Computed values

Crystal & Space group & Case & Method & Remark & Result & measured \\
\hline
SnReS4 & C2/m & - & rVV10 & - & net moment 0.17 μB/atom & - \\
body-centered cubic lead & - & -0.5% uniaxial deformation along [001] & DFT-PBEsol & - & theoretical band gap 0.00 eV & unstrained Pb (Fm-3m): band gap = 0 eV (a metal, no gap) \\
monoclinic Si$_7$C & Pm & pressurized to 10 GPa & GFN1-xTB (tight binding) & - & density of states within about 0.2 eV of the Fermi level 0.084 states/eV per atom & - \\
C13H11Br2N2Sb & Cm & at 8 GPa & DFT (r2SCAN) & doubtful: two programs disagree under PBEsol & change in volume -28.60 % & - \\
orthorhombic CBr$_4$N$_2$S$_3$ & Pna2$_1$ & - & r2SCAN+D3(BJ) & - & longest distance from Br to its first shell of neighbours 2.677 Å & - \\
Na2Ba2UO2S4 & P-1 & +3.6% uniaxial strain along [001] & DFT-PBEsol & - & volume 23.0 Å³/atom & unstrained Na2Ba2UO2S4 (P-1): volume = 22.92 Å³/atom (100 K, diffraction) \\
monoclinic La$_2$Pd$_4$Pt$_2$Al & C2/m & - & CHGNet 0.3.0 (machine-learned potential) & - & volume 19.4 Å³/atom & - \\
HfSn2Te6 & C2/m & -1.5% uniaxial strain along [001], other dimensions held & r2SCAN+D3(BJ) & - & mean distance to the nearest neighbour 2.896 Å; shortest distance from Sn to its first shell of neighbours 2.917 Å; longest distance from Sn to its first shell of neighbours 3.008 Å & - \\
cubic Y$_4$C$_3$ & I$\bar{4}$3d & pressurized to 3 GPa & DFT (r2SCAN) & - & theoretical band gap 0.68 eV & - \\
orthorhombic Co$_5$Ga & Cmmm & spin polarization neglected & DFT-PBEsol & - & volume 10.4 Å³/atom & - \\
cubic Zn$_3$CuO$_4$ & P$\bar{4}$3m & - & mBEEF & doubtful: the average over energy may be far from the value at the Fermi level itself, and can even change the other way & density of states within about 0.2 eV of the Fermi level 0.613 states/eV per atom & - \\
trigonal KCrS$_2$O$_8$ & P$\bar{3}$ & - & DFT-PBEsol & - & bulk modulus 29 GPa & - \\
trigonal Sr$_3$Cu$_2$Zn$_2$As$_4$ & P$\bar{3}$m1 & - & SevenNet-l3i5 (machine-learned potential) & - & volume 22.9 Å³/atom & - \\
cubic manganese aluminum (MnAl) & Pm$\bar{3}$m & - & PBEsol+SOC & - & density of states within about 0.2 eV of the Fermi level 1.271 states/eV per atom; largest spin moment on one atom 2.133 μB; largest orbital moment on one atom, in size 0.045 μB & MnAl (τ, P4/mmm): ordered moment = 1.94 μB (for Mn) \\
triclinic C$_7$H$_5$NS$_5$ & P$\bar{1}$ & -0.5% uniaxial deformation along [100] & HSE06+D3(BJ) & - & theoretical band gap 1.74 eV & - \\
monoclinic Ga$_4$N$_2$PAs & Cm & - & DFT (LDA) & - & density of states within about 0.2 eV of the Fermi level 0.105 states/eV per atom & - \\
NbWPd8 & P4/m & - & TM & - & reflectance at 589 nm 63.37 %; refractive index at 589 nm 4.744; extinction coefficient at 589 nm 4.338; refractive index at 193 nm 0.869; extinction coefficient at 193 nm 2.014 & - \\
trigonal RuAg$_2$Cu$_3$ & P3m1 & under biaxial strain of +2.4% in the (0001) plane & DFT (r2SCAN) & doubtful & net moment 0.18 μB/atom & - \\
Zr2Pt2GaBi & I-42d & -1% biaxial strain in the (110) plane & DFT-PBEsol & - & volume 20.7 Å³/atom & - \\
W3Mo3Pt2 & P-4m2 & +2.4% biaxial strain in the (001) plane, other dimensions held & EAM (force field) & - & energy relative to the unstrained cell 19.56 meV/atom; mean in-plane stress, positive in tension 7.551 GPa & - \\
triclinic arsenic trisulfide (As$_2$S$_3$) & P$\bar{1}$ & under biaxial strain of +2% in the (001) plane & GLLB-SC & - & theoretical band gap 3.20 eV & unstrained As2S3 (phase not stated): band gap = 2.44 eV \\
HgRuBa2N & P4/mmm, no. 123 & - & SevenNet-0 (machine-learned potential) & - & bulk modulus 47 GPa & - \\
MgMn2Pt9 & P4/mmm & - & DFT (r2SCAN) & - & density of states within about 0.4 eV of the Fermi level 0.688 states/eV per atom; spin polarisation near the Fermi level 5.91 %; largest spin moment on one atom 4.053 μB & - \\
orthorhombic BaSrSn$_4$O$_6$ & Amm2 & - & PBEsol+D3 & - & theoretical band gap 0.54 eV & - \\